DFT results

[MACE-MPA-0 (machine-learned potential)] ordered W0.5Mo0.5Si2 (I4_1/amd, No. 141): G_Hill = 188.3 GPa, E_Hill = 460.6 GPa, C11 = 582.6 GPa, C12 = 120.1 GPa, C13 = 129.3 GPa, C33 = 574.3 GPa
[PBEsol] HfSiO4 (F-43m): G_Hill = 21.86 GPa, E_Hill = 61.55 GPa, C11 = 131.1 GPa, C12 = 102.0 GPa, C44 = 28.69 GPa; vs observed: HfSiO4 (I41/amd): Young's modulus = 297 GPa (powder, nanoindentation)
[PET-OMAD-S (machine-learned potential)] ordered In0.625Ga0.375Te (C2, No. 5): G_Hill = 15.56 GPa, E_Hill = 38.40 GPa, Poisson's ratio from the Hill-averaged bulk and shear moduli = 0.234, polycrystalline longitudinal elastic wave velocity v_l = 2.651 km s⁻¹, transverse elastic wave velocity in the polycrystal = 1.562 km s⁻¹, θ_D from the mean sound velocity = 167.0 K
[SevenNet-l3i5 (machine-learned potential)] Y2GeSiO7 (Cm, No. 8): G_Hill = 50.79 GPa, E_Hill = 134.7 GPa
[MACE-MPA-0 (machine-learned potential)] IrMnCoSi (F-43m, No. 216): G_Hill = 69.08 GPa, E_Hill = 188.1 GPa, C11 = 270.2 GPa, C12 = 205.2 GPa, C44 = 113.8 GPa, Poisson's ratio from the Hill-averaged bulk and shear moduli = 0.362
[MACE-MPA-0 (machine-learned potential)] Sc5YN6 (C2/m, No. 12): G_Hill = 151.0 GPa, E_Hill = 354.5 GPa
[PBE] Ga3PAsSb (Imm2, No. 44): G_Hill = 37.41 GPa, E_Hill = 92.29 GPa, Poisson's ratio from the Hill-averaged bulk and shear moduli = 0.234, estimated Vickers hardness (empirical correlation) = 5.648 GPa, polycrystalline longitudinal elastic wave velocity v_l = 4.687 km s⁻¹, transverse elastic wave velocity in the polycrystal = 2.763 km s⁻¹
[SevenNet-l3i5 (machine-learned potential)] TiSiO4 (P2): G_Hill = 18.46 GPa, E_Hill = 50.21 GPa
[SevenNet-0 (machine-learned potential)] Zn5HgSe6 (P3m1): G_Hill = 18.72 GPa, E_Hill = 50.32 GPa, C11 = 82.77 GPa, C12 = 40.35 GPa, C13 = 35.34 GPa, C33 = 96.88 GPa
[PBEsol] Fe2P-type BaI2: G_Hill = 10.52 GPa, E_Hill = 27.77 GPa, C11 = 40.12 GPa, C12 = 22.41 GPa, C13 = 19.08 GPa
[MACE-MPA-0 (machine-learned potential)] HfV2O6 (P-3m1, No. 164): G_Hill = 77.54 GPa, E_Hill = 210.3 GPa, C11 = 344.5 GPa, C12 = 171.4 GPa, C13 = 209.1 GPa, C33 = 324.3 GPa
[PBEsol] wurtzite AlAs (P63mc): G_Hill = 37.84 GPa, E_Hill = 96.67 GPa, C11 = 128.2 GPa, C12 = 50.62 GPa, C13 = 36.73 GPa; vs observed: AlAs (F-43m): shear modulus = 42.4 GPa, Young's modulus = 116 GPa
[PBE+D3(BJ)] SnSe2 (P6_3mc, No. 186), lattice parameters set to SnS2 values: G_Hill = 31.06 GPa, E_Hill = 81.01 GPa, C11 = 142.3 GPa, C12 = 56.92 GPa, C13 = 41.11 GPa, C33 = 83.90 GPa
[PBE+D3(BJ)] cinnabar-type HgSe, lattice parameters set to HgS values: G_Hill = 19.67 GPa, E_Hill = 52.09 GPa, C11 = 71.03 GPa, C12 = 28.79 GPa, C13 = 43.33 GPa; vs observed: unstrained HgSe (F-43m): shear modulus = 14.8 GPa (isotropic average of measured elastic constants)
[PET-OMAD-S (machine-learned potential)] InAl2AsSb2 (P3m1, No. 156), lattice parameters set to GaAl2AsSb2 values: G_Hill = 23.26 GPa, E_Hill = 62.56 GPa, C11 = 99.68 GPa, C12 = 51.68 GPa, C13 = 45.85 GPa, C33 = 120.0 GPa
[EAM (force field)] Fe5Co4Ni (P4/mmm): G_Hill = 62.73 GPa, E_Hill = 168.0 GPa, C11 = 203.1 GPa, C12 = 160.1 GPa, C13 = 160.1 GPa, C33 = 203.0 GPa